PbBr2 (No. 166), input structure: variant 1 in space group R-3m by GLLB-SC → theoretical minimum direct energy gap 4.483 eV [experiment: PbBr2 (Pnma): band gap = 4.1 eV (8 K, two-photon excitation spectroscopy)]
LiAgB2C2 (No. 44) by PET-OMAD-S (machine-learned potential) → mean atomic volume 9.0 Å³ per atom
Ge2ZnO3 (No. 12) by LAK → m_h* (harmonic average over directions) 1.419 m_0
La4N2O3 (No. 58) by HSE06@PBE → theoretical energy gap 2.88 eV